* Al3PAs2 (space group P3m1), at the lattice parameters of Al3PSb2: GW (G₀W₀@r2SCAN) calculated minimum direct energy gap 1.945 eV
* copper(I) tetracyanoborate (space group P-43m), -4.5% uniaxial deformation along [001]: HSE calculated minimum direct energy gap 4.878 eV, strain energy 1.501 meV/atom, σ_uniaxial (tensile > 0) -0.660 GPa
* gamma-Ge3N4 (space group Fd-3m), +3% uniaxial strain along [111]: MN15 calculated minimum direct energy gap 5.033 eV
* AlSeCl7 (space group P1), pressurized to 8 GPa: HSE06+D3(BJ) calculated minimum direct energy gap 4.124 eV
* sodium nitrite (space group Imm2), pressurized to 10 GPa: HSE06@PBE calculated minimum direct energy gap 4.237 eV [expt.: NaNO2 (Imm2) at ambient pressure: optical gap 3.14 eV (293 K)]
* In4Al3As2Sb5 (space group R3m), +1% uniaxial deformation along [0001]: HISS calculated minimum direct energy gap 0.438 eV, strain energy 0.967 meV/atom, σ_uniaxial (tensile > 0) 1.025 GPa
* MgZnO2 (space group P4/mmm), +0.5% uniaxial strain along [110]: HSE calculated minimum direct energy gap 4.639 eV [expt.: MgZnO2 (alloy, P63mc): band gap 4.5 eV (film)]
* Rb2Na2SeTe (space group P4mm): HSE calculated minimum direct energy gap 2.722 eV
* Mg2AlIn3O8 (space group R-3m): HSE calculated minimum direct energy gap 3.788 eV
* Mg2Zn3O5 (space group R3m): PBE0 calculated minimum direct energy gap 3.779 eV [expt.: Zn0.6Mg0.4O (alloy, wurtzite, P63mc): optical gap 4.35 eV (film, 298 K, approximate, excitonic absorption edge, barrier layers, optical transmittance)]
* TlScF6 (space group R-3), pressurized to 10 GPa: HISS calculated minimum direct energy gap 7.619 eV
* Ba4PoTe3 (space group Pm-3m): r2SCAN+D4 calculated minimum direct energy gap 1.924 eV
* Ba2Ag2SeTeF2 (space group P4mm), biaxial ε∥ = +3%, (100) plane: HSE calculated minimum direct energy gap 1.912 eV, strain energy 11.02 meV/atom, mean in-plane stress (negative in compression) 2.359 GPa
* Na2CaHfTe4 (space group P2/m), pressurized to 2 GPa: revM11 calculated minimum direct energy gap 5.153 eV
* Be4IrGa (space group F-43m): HSE calculated minimum direct energy gap 1.076 eV
* Sn4TiS4Se6 (space group P3m1), pressurized to 4 GPa: CAM-B3LYP calculated minimum direct energy gap 3.444 eV
* SrSnSe2 (space group R-3m): GW (G₀W₀@r2SCAN) calculated minimum direct energy gap 1.770 eV
* ZB gallium arsenide: AM05 calculated minimum direct energy gap 0.365 eV [expt.: band gap 1.4 eV (300 K)]
* AlB4N5 (space group I-4m2), pressurized to 10 GPa: HSE calculated minimum direct energy gap 5.121 eV
* α-arsenic triselenide: LDA calculated minimum direct energy gap 1.410 eV [expt.: As2Se3 (phase not stated): smallest direct gap 2.0 eV (single crystal, 300 K, optical absorption)]
* strontium hexafluoroplumbate (space group R-3): MN12-SX calculated minimum direct energy gap 5.499 eV
* zinc-blende aluminum phosphide, biaxial ε∥ = -1%, (110) plane: HSE calculated minimum direct energy gap 4.305 eV [expt.: unstrained AlP (F-43m): smallest direct gap 3.62 eV]
* scheelite-type LuVO4 (space group I41/a), -1% biaxial strain in the (110) plane: HSE calculated minimum direct energy gap 4.117 eV [expt.: unstrained LuVO4 (I41/amd): band gap 3.87 eV (luminescence excitation spectra)]
* Mg2Zn2S3Te (space group R3m), biaxial ε∥ = +0.75%, (0001) plane: M05 calculated minimum direct energy gap 2.221 eV